Simulation summary

B11 TiAg (P4/nmm), +0.8% uniaxial strain along [110] by EAM (force field) -> volume 17.7 Å³ per atom [experiment: unstrained TiAg (P4/mmm): volume 17.17 Å³/atom (diffraction)]
V4N3 (I4/mmm) by MS-B86bl -> volume 9.5 Å³ per atom